{"formula": "CdPbCaO2Br2", "sg": "Cm", "xc": "HSE06", "ρ_calc [g/cm³]": 5.830, "mean nearest-neighbor separation [angstrom]": 2.406, "unit-cell edge length a [angstrom]": 12.39, "b lattice parameter [angstrom]": 3.908, "unit-cell edge length c [angstrom]": 7.655, "∠(a, c) of the conventional cell [degrees]": 122.1}
{"formula": "Ag2GeS2Te", "sg": "Cmc21", "case": "+4.5% shear strain between [010] and [001]", "xc": "PET-MAD-S 1.6 (machine-learned potential)", "elastic strain energy [meV atom⁻¹]": 1.906, "σ_shear [GPa]": 0.502}
{"formula": "Ga2Al2BP5", "sg": "R3m", "case": "+1% biaxial strain in the (10-10) plane", "xc": "PBEsol", "remark": "doubtful", "static ε_r": 11.6}
{"formula": "Cu5Co", "sg": "P4/mmm", "case": "+1.5% strain applied along the [001] axis", "xc": "PBEsol", "min. optical phonon freq. at Γ (imag. as negative) [cm-1]": 88.22}
{"formula": "1T-silicon ditelluride", "xc": "r2SCAN+D3(BJ)", "unit-cell edge length a [angstrom]": 3.779, "unit-cell edge length c [angstrom]": 6.736, "ρ_calc [g/cm³]": 5.647, "mean nearest-neighbor separation [angstrom]": 2.709, "shortest Si nearest-neighbour distance [angstrom]": 2.709, "distance from Si to its farthest first-shell neighbor [angstrom]": 2.709, "experimental value": "SiTe2 (CdI2 type, P-3m1): density = 4.39 g/cm³ (pycnometry)"}
{"formula": "MnSTe", "sg": "F-43m", "xc": "r²SCAN", "computed bandgap [eV]": 0.00}
{"formula": "Al4CdP4Te", "sg": "R3m", "case": "-2% strain applied along the [11-20] axis", "xc": "SevenNet-0 (machine-learned potential)", "min. optical phonon freq. at Γ (imag. as negative) [cm-1]": 27.39}
{"formula": "Al3CuNi2", "sg": "P-3m1", "xc": "PBEsol", "remark": "without LO-TO splitting", "highest-frequency Γ mode without LO–TO splitting [cm-1]": 338}
{"formula": "Hf3SeS5", "sg": "R3", "xc": "r2SCAN+D3(BJ)", "cell volume per atom [Å³/atom]": 22.9}
{"formula": "AlPOSe3", "sg": "P1", "xc": "OFR2", "remark": "doubtful", "hole effective mass (harmonic mean over directions) [m₀]": 1.170}
{"formula": "GaPtZr", "sg": "P6_3/mmc", "xc": "SOGGA", "remark": "without LO-TO splitting", "highest-frequency Γ mode without LO–TO splitting [cm-1]": 265}
{"formula": "FeInB2O6", "sg": "R-3", "case": "-1% strain applied along the [11-20] axis", "xc": "PBEsol", "remark": "not the ground state; without LO-TO splitting", "highest-frequency Γ mode without LO–TO splitting [cm-1]": 1218}
{"formula": "MgCa4Te5", "sg": "Immm", "xc": "PBEsol", "E_form [eV atom⁻¹]": -1.48}
{"formula": "Zr4Ge2CN", "sg": "P-3m1", "xc": "r²SCAN", "ρ_calc [g/cm³]": 6.872, "mean nearest-neighbor separation [angstrom]": 2.437, "unit-cell edge length a [angstrom]": 3.312, "unit-cell edge length c [angstrom]": 13.64, "Ge-site bond length averaged over the 12 nearest neighbours [angstrom]": 3.092}
{"formula": "MoVN2", "sg": "Pnnm", "xc": "r²SCAN", "density of states within about 0.2 eV of the Fermi energy [states/eV per atom]": 0.478}
{"formula": "In2Ga3As2Sb3", "sg": "R3m", "case": "+0.5% biaxial strain in the (10-10) plane", "xc": "PET-OMAD-S (machine-learned potential)", "cell volume per atom [Å³/atom]": 28.6}
{"formula": "In3RhZr3Ge2", "sg": "P-62m", "xc": "PBEsol", "E_form [eV atom⁻¹]": -0.49}
{"formula": "ordered ZnSn0.5Si0.5O3", "sg": "R3", "case": "biaxial ε_∥ = +1.2%, (11-20) plane", "xc": "PBEsol", "static ε_r": 18.7}
{"formula": "Zn5Cd2BeTe8", "sg": "R3m", "xc": "MACE-MPA-0 (machine-learned potential)", "bulk modulus K [GPa]": 44}
{"formula": "Ga4Ni2Y", "sg": "I4/mmm", "xc": "SevenNet-l3i5 (machine-learned potential)", "bulk modulus K [GPa]": 96}
{"formula": "Sr6As3ICl2", "sg": "C2/m", "xc": "r²SCAN", "remark": "doubtful", "electron band mass [m₀]": 0.45}
{"formula": "chalcopyrite copper gallium sulfide", "case": "biaxial ε_∥ = -1.5%, (001) plane", "xc": "PBEsol", "cell volume per atom [Å³/atom]": 18.0, "experimental value": "unstrained CuGaS2 (I-42d): volume = 18.72 Å³/atom (diffraction)"}
{"formula": "rutile tin dioxide", "case": "biaxial ε_∥ = +1.5%, (100) plane", "xc": "PET-MAD-S 1.6 (machine-learned potential)", "elastic strain energy [meV atom⁻¹]": 4.972, "⟨σ_∥⟩ (tension positive) [GPa]": 4.271}
{"formula": "Y2Cu3Zn", "sg": "R-3m", "xc": "MACE-MPA-0 (machine-learned potential)", "bulk modulus K [GPa]": 74}
{"formula": "SrAl2S4 (strontium thioaluminate)", "sg": "I422", "case": "biaxial ε_∥ = +0.8%, (110) plane", "xc": "PBEsol+D3(BJ)", "cell volume per atom [Å³/atom]": 22.1}
{"formula": "SnGaTlHgBr4", "sg": "Cm", "xc": "r²SCAN", "E_form [eV atom⁻¹]": -0.76}
{"formula": "In2ScYN4", "sg": "P4/mmm", "xc": "HSE06", "computed E_g (direct) [eV]": 1.182, "VRH shear modulus G [GPa]": 122.1, "isotropic Young's modulus in the Voigt–Reuss–Hill (VRH) scheme [GPa]": 300.8, "C11 [GPa]": 325.3, "C12 [GPa]": 118.4, "C13 [GPa]": 120.4}
{"formula": "Ti6Ge2Si", "sg": "P-62m", "xc": "PBEsol", "C33 [GPa]": 192.8, "C44 [GPa]": 96.84, "Poisson's ratio (Hill)": 0.260, "polycrystalline longitudinal elastic wave velocity v_l [km/s]": 6.855, "speed of sound (shear waves, polycrystal) [km/s]": 3.905, "Debye characteristic temperature from elastic data [K]": 516.1}
{"formula": "SrMg2InGa", "sg": "Fmm2", "xc": "r2SCAN+SOC", "cell volume per atom [Å³/atom]": 26.0}
{"formula": "SnZn3Se2Te2", "sg": "Amm2", "xc": "r²SCAN", "ρ_calc [g/cm³]": 5.501, "mean nearest-neighbor separation [angstrom]": 2.561, "unit-cell edge length a [angstrom]": 4.178, "b lattice parameter [angstrom]": 9.579, "unit-cell edge length c [angstrom]": 10.98, "Sn-site bond length averaged over the 4 nearest neighbours [angstrom]": 2.913}
{"formula": "Sr2ZrTiO6", "sg": "Pm", "xc": "r2SCAN+D3(BJ)-ATM", "static ε_r": 8.9}
{"formula": "Ni3Si", "sg": "Pm-3m", "case": "+1% uniaxial strain along [110]", "xc": "r2SCAN-L", "density of states within about 0.2 eV of the Fermi energy [states/eV per atom]": 0.583, "mean Fermi velocity ⟨v_F⟩ [10⁵ m/s]": 1.488, "elastic strain energy [meV atom⁻¹]": 0.870, "axial stress under uniaxial loading (tensile positive) [GPa]": 2.783}